Formula & Space group & Case & Method & Result & experiment \\
\hline
OsRh₃B₈ & Amm2 & -2.4% isotropic strain within the (001) plane & LDA & cell length a 4.501 Å; unit-cell edge length b 5.655 Å; c 8.074 Å; calculated density 9.462 g/cm3; mean nearest-neighbor separation 1.869 Å; shortest center-to-vertex distance in the Os coordination polyhedron 2.136 Å & - \\
Hf₃Ti₂N₅ & R3̄m & uniaxial strain ε = -1% along [0001] & PBE & cell length a 3.150 Å; c 37.83 Å; calculated density 10.74 g/cm3; mean nearest-neighbor separation 2.203 Å; shortest center-to-vertex distance in the Ti coordination polyhedron 2.148 Å; longest center-to-vertex distance in the Ti coordination polyhedron 2.203 Å & - \\
Hf₂TiSe₆ & - & freestanding sheet & PBEsol & cell length a 6.290 Å; mean nearest-neighbor separation 2.583 Å; vertical height h between the lowest and highest atoms 3.129 Å; shortest center-to-vertex distance in the Se coordination polyhedron 2.566 Å; longest center-to-vertex distance in the Se coordination polyhedron 2.641 Å & - \\
Sc₂Pt₃Si₂ & Pbam & - & PBE & cell length a 6.415 Å; unit-cell edge length b 8.741 Å; c 4.068 Å; calculated density 10.65 g/cm3; mean nearest-neighbor separation 2.540 Å; shortest center-to-vertex distance in the Pt coordination polyhedron 2.414 Å & a = 6.349, b = 8.68, c = 4.032 Å (298 K, diffraction, on the paper's own axes) \\
V₂Ir₃Cu₃ & P4̄m2 & under 10 GPa & PBEsol & cell length a 3.634 Å; c 7.483 Å; calculated density 14.61 g/cm3; mean nearest-neighbor separation 2.558 Å; shortest center-to-vertex distance in the V coordination polyhedron 2.547 Å; longest center-to-vertex distance in the V coordination polyhedron 2.670 Å & - \\
Ge₂Sb₂S₂Te₃ & Cm & under 6 GPa & r2SCAN & cell length a 12.55 Å; unit-cell edge length b 5.725 Å; c 8.918 Å; calculated density 6.085 g/cm3; longest center-to-vertex distance in the Sb coordination polyhedron 3.052 Å; dilatation ΔV/V -15.88 % & - \\
SiGeN₂O & Cc & uniaxial strain ε = +2% along [100] & PBE & cell length a 9.396 Å; unit-cell edge length b 5.651 Å; c 5.019 Å; calculated density 3.607 g/cm3; mean nearest-neighbor separation 1.712 Å; shortest center-to-vertex distance in the Ge coordination polyhedron 1.790 Å & - \\
ScCuSi & P-62m & - & PBE & cell length a 6.425 Å; c 3.951 Å; calculated density 4.817 g/cm3; mean nearest-neighbor separation 2.575 Å & a = 6.426, c = 3.922 Å (Fe2P type, X-ray powder diffraction), density = 4.85 g/cm³ (Fe2P type, X-ray density, X-ray powder diffraction) \\
TiWO₄ & Cmmm & +1.2% isotropic strain within the (001) plane & PBE & cell length a 6.756 Å; unit-cell edge length b 7.000 Å; c 2.842 Å; calculated density 7.307 g/cm3; mean nearest-neighbor separation 2.001 Å; shortest center-to-vertex distance in the W coordination polyhedron 1.982 Å & - \\
In₃GaAl₄O₁₂ & R3 & under 5 GPa & PBEsol & cell length a 5.049 Å; c 26.37 Å; calculated density 6.109 g/cm3; mean nearest-neighbor separation 1.908 Å; shortest center-to-vertex distance in the O coordination polyhedron 1.858 Å; longest center-to-vertex distance in the O coordination polyhedron 2.259 Å & - \\
Fe2O3 & R-3c & - & PBEsol & cell length a 4.711 Å; c 13.21 Å; calculated density 6.265 g/cm3; mean nearest-neighbor separation 1.871 Å; shortest center-to-vertex distance in the Fe coordination polyhedron 1.871 Å; longest center-to-vertex distance in the Fe coordination polyhedron 1.944 Å & Fe2O3 (haematite, R-3c): density = 5.2 g/cm³ \\
W₄Se₇Te & P3m1 & -1.2% isotropic strain within the (0001) plane & PBE+D3(BJ) & cell length a 3.266 Å; c 25.95 Å; calculated density 9.810 g/cm3; mean nearest-neighbor separation 2.544 Å; shortest center-to-vertex distance in the Se coordination polyhedron 2.524 Å; longest center-to-vertex distance in the Se coordination polyhedron 2.532 Å & - \\
Ti₂HfCN₂ & Immm & - & PBEsol & cell length a 3.066 Å; unit-cell edge length b 4.391 Å; c 9.170 Å; calculated density 8.454 g/cm3; mean nearest-neighbor separation 2.157 Å; shortest center-to-vertex distance in the N coordination polyhedron 2.156 Å & - \\
KScO₂ & R3̄m & +1.6% isotropic strain within the (0001) plane & PBE & cell length a 3.300 Å; c 18.36 Å; calculated density 3.337 g/cm3; mean nearest-neighbor separation 2.329 Å; shortest center-to-vertex distance in the K coordination polyhedron 2.749 Å; longest center-to-vertex distance in the K coordination polyhedron 2.749 Å & unstrained KScO2 (α-NaFeO2 type, R-3m): a = 3.22, c = 18.3 Å (powder), density = 3.46 g/cm³ (powder) \\
ErCo9Si4 & I4/mcm & - & PBE & cell length a 7.682 Å; c 11.42 Å & - \\
27R-SiC & R3m & +2.4% biaxial strain in the (0001) plane & PBEsol & cell length a 3.154 Å; c 67.71 Å; calculated density 3.082 g/cm3; mean nearest-neighbor separation 1.897 Å; shortest center-to-vertex distance in the C coordination polyhedron 1.894 Å; longest center-to-vertex distance in the C coordination polyhedron 1.922 Å & unstrained SiC (27R, R3m): a = 3.08, c = 68 Å, density = 3.21 g/cm³ \\
LaAlTa₂S₈ & Cm & -1% isotropic strain within the (001) plane & PBE & cell length a 18.14 Å; unit-cell edge length b 4.735 Å; c 6.728 Å; calculated density 4.544 g/cm3; mean nearest-neighbor separation 2.338 Å; shortest center-to-vertex distance in the La coordination polyhedron 2.841 Å & - \\
CuGaO₂ & Cmc2₁ & uniaxial strain ε = +0.8% along [001] & rev-vdW-DF2 & cell length a 3.199 Å; unit-cell edge length b 5.837 Å; c 10.08 Å; calculated density 5.834 g/cm3; mean nearest-neighbor separation 1.890 Å; shortest center-to-vertex distance in the Ga coordination polyhedron 1.838 Å & unstrained CuGaO2 (R-3m): density = 6.034 g/cm³ (X-ray) \\
GdZnTl & P63/mmc & +1.6% biaxial strain in the (0001) plane & PBEsol & cell length a 4.753 Å; c 7.027 Å; calculated density 10.32 g/cm3; mean nearest-neighbor separation 2.915 Å; shortest center-to-vertex distance in the Tl coordination polyhedron 2.744 Å; longest center-to-vertex distance in the Tl coordination polyhedron 2.744 Å & - \\
Ge₂BiSb₃Te₈ & R3m & -0.5% isotropic strain within the (0001) plane & PBE & cell length a 4.310 Å; c 80.81 Å; calculated density 6.670 g/cm3; mean nearest-neighbor separation 3.019 Å; shortest center-to-vertex distance in the Bi coordination polyhedron 3.079 Å; longest center-to-vertex distance in the Bi coordination polyhedron 3.353 Å & - \\
PtSTe & Cm & uniaxial strain ε = +1.5% along [010] & PBEsol & cell length a 10.31 Å; unit-cell edge length b 7.695 Å; c 8.242 Å; calculated density 9.085 g/cm3; mean nearest-neighbor separation 2.493 Å; shortest center-to-vertex distance in the Te coordination polyhedron 2.629 Å & - \\
MgIrP₂ & R3m & - & PBE & cell length a 3.869 Å; c 19.44 Å; calculated density 5.505 g/cm3; mean nearest-neighbor separation 2.323 Å & - \\
NbZrGe2O8 & P-4m2 & at 6 GPa & PBEsol & cell length a 3.431 Å; c 10.35 Å; calculated density 6.234 g/cm3; mean nearest-neighbor separation 1.938 Å; shortest center-to-vertex distance in the O coordination polyhedron 1.894 Å; longest center-to-vertex distance in the O coordination polyhedron 1.991 Å & - \\
CdZnF₄ & Cmmm & - & PBEsol & cell length a 6.966 Å; unit-cell edge length b 7.012 Å; c 3.304 Å; calculated density 5.223 g/cm3; mean nearest-neighbor separation 2.064 Å & - \\